formula; space group; system; theory; remark; result; observed
FeB-type SiTi; Pnma, No. 62; -; PBEsol; -; near-Fermi-level density of states (DOS, window half-width ≈ 0.4 eV) 0.413 states/eV per atom; -
S3SnTeTi; P3m1, No. 156; P on the S site (site 3 of 3), -0.5% biaxial strain in the (0001) plane (indexed on the ordered cell), 16.7% P doping; PBE+D3(BJ); -; near-Fermi-level density of states (DOS, window half-width ≈ 0.4 eV) 0.329 states/eV per atom; -
thortveitite-type In2O7Si2; -; (110) surface plane, 5.2 Å thin film; HSE06@PBE; -; electron affinity 4.8 eV; -
AsNbPTa; Imm2, No. 44; (100) surface plane, 6.7 Å thin film; PBEsol; -; "⟨dNN⟩ 2.471 Å; height difference between the highest and lowest nuclei in the film 5.345 Å; minimum nearest-neighbour distance 2.366 Å"; -
HfLi2N2; P-3m1, No. 164; (10-11) surface plane, 5.0 Å thin film; PBE0@PBE; -; theoretical minimum direct band gap 2.996 eV; -
ZrSi2; Cmcm; neutral B interstitial, 30-atom cell, Si-rich; SevenNet-l3i5 (machine-learned potential); -; defect formation energy 1.3 eV; -
As2In3P; Imm2, No. 44; (010) surface plane, 6.3 Å thin film; LDA; -; theoretical band-gap energy 0.4 eV; bulk As2In3P (alloy, F-43m): band gap = 0.7 eV (0 K, transmission edge and photoluminescence)
Ag2AlCu2; R3m, No. 160; (11-20) surface plane, 7.0 Å thin film; PBE; doubtful; near-Fermi-level density of states (DOS, window half-width ≈ 0.2 eV) 0.245 states/eV per atom; -
AlGa4InN6; Cm, No. 8; -; SevenNet-l3i5+D3(BJ) (machine-learned potential); -; mean atomic volume 12 Å³/atom; -
AlB5N3P3; Cm, No. 8; neutral N vacancy defect (site 2 of 3), 36-atom simulation cell, with respect to the elemental phases; r2SCAN+D3(BJ); doubtful: it includes the strain energy of another functional's geometry; defect formation energy 4.0 eV; -
CGeSi2; P3m1, No. 156; (11-20) surface plane, 8.7 Å thin film; RPBE; doubtful: it includes the strain energy of another functional's geometry; surface energy 0.1 J m⁻²; -
GaAlO3; R-3; -; MACE-MPA-0 (machine-learned potential); -; formation energy -2.6 eV/atom; -
ordered CdTe0.75Se0.25; P-43m, No. 215; -; PBEsol; -; "cell length a 6.393 Å; mass density 5.793 g/cm^3; ⟨dNN⟩ 2.720 Å; average nearest-neighbor distance around Se (CN = 4) 2.672 Å"; -
ordered Zr0.5Ti0.5Si2; Pm, No. 6; -; PBEsol; -; mean atomic volume 15 Å³/atom; -
ordered Sn0.25Si0.25Ge0.5; R3m, No. 160; (11-20) surface plane, H-passivated thin film, t = 6.2 Å; r2SCAN; -; theoretical band-gap energy 1.6 eV; -
C16 NiZr2; -; -; PET-OMAD-S (machine-learned potential); -; mean atomic volume 18 Å³/atom; volume = 18.47 Å³/atom (diffraction)